Simulation summary

formula; space group; system; theory; remark; atomic volume [Å^3/atom]; measured
hexagonal HgAuTa4C2; P-6m2; -; DFT-PBEsol; -; 15; -
HfTi4Te10; P-3m1; -; r2SCAN+D3(BJ); -; 28; -
monoclinic HgCdMg4S6; P2/m; -; SCAN; -; 19; -
monoclinic SnCdPb2Se2S2; Pm; (100) in-plane biaxial strain of +0.8%; SOGGA11; -; 25; -
tetragonal BiY2N2; I4/mmm; -; DFT-HSE06; -; 23; -
orthorhombic InNi2; Cmcm; uniaxial strain ∥ [100]: +3%; DFT-PBEsol; -; 13; unstrained InNi2 (P63/mmc): volume = 12.97 Å³/atom (diffraction)
hexagonal AlPO4; P6222; -; MACE-MPA-0 (machine-learned potential); -; 15; AlPO4 (P3121): volume = 12.89 Å³/atom (diffraction)
Cu4AgAl5; P4/mmm; -2.4% uniaxial strain along [110]; DFT-HSE06; -; 14; -
white tin (Sn); -; uniaxial strain ∥ [001]: -1.2%; SG4; -; 26; unstrained Sn (I41/amd): volume = 27.06 Å³/atom (298 K, diffraction)
tetragonal In3NiCo2; P4/mmm; -; DFT-r2SCAN; doubtful; 15; -
Pt4Cu3; R3; -0.5% uniaxial strain along [1-100]; DFT-PBEsol; -; 14; -
MgZn3W4S16; C2; -; DFT-PBEsol; -; 21; -
epsilon-Co; P4132; (001) in-plane biaxial strain of -3.6%; DFT-PBEsol; -; 10; unstrained Co (Fm-3m): volume = 11.13 Å³/atom (291 K, diffraction)
VNi2Al; Fm-3m; -; PET-OMat-S (machine-learned potential); -; 12; -
monoclinic Ta2BaSe2S4; Cm; at p = 1 GPa; DFT-PBEsol; -; 26; -
monoclinic Ge5Si4C3; Pm; -; PET-OMat-S (machine-learned potential); -; 17; -
Mn2Pd3Ni3; Pmmm; -; SevenNet-l3i5 (machine-learned potential); -; 13; -
monoclinic MoVTi2C4; C2/m; -; DFT-PBEsol; -; 10; -
Mn4Co8ZnIn3; Pm-3m; -; PET-OMat-S (machine-learned potential); -; 13; -
C40 WSi2; -; uniaxial strain ∥ [0001]: +2%; vdW-DF3-opt1; -; 14; unstrained WSi2 (I4/mmm): volume = 13.48 Å³/atom (diffraction)
NdNiAl2; Cmcm; -1% uniaxial strain along [001]; PET-OMat-S (machine-learned potential); -; 19; -
LaScSi; I4/mmm; -; PET-OMat-S (machine-learned potential); -; 25; -
ScWNi; Imma; -; MACE-MPA-0 (machine-learned potential); -; 16; -
cubic NiPt7; Fm-3m; uniaxial strain ∥ [111]: -1%; DFT-HSE06; doubtful; 15; -
C7Br5N; Pc; -; r2SCAN+D3(BJ); -; 21; -
A15 V3Pt; Pm-3n; at 4.5 GPa; DFT-r2SCAN; -; 13; V3Pt (Pm-3n) at ambient pressure: volume = 13.89 Å³/atom (diffraction)
tetragonal NbTiBa2O6; P4/mmm; -; N12; -; 13; -
orthorhombic MgAg2I4; Cmmm; -; DFT-r2SCAN; -; 32; -
CsRb3Mg2Sn2; Pm; -; PET-OMAD-S (machine-learned potential); -; 42; -
orthorhombic Pt4Zr2HfGe4; Immm; at p = 6 GPa; DFT-HSE06; -; 17; -
orthorhombic ordered Hg0.75Mg0.25S0.5Se0.5; Cmm2; -; DFT-PBEsol; -; 26; -
WMo2S2Se4; P3m1; -; r2SCAN+D3(BJ); -; 20; -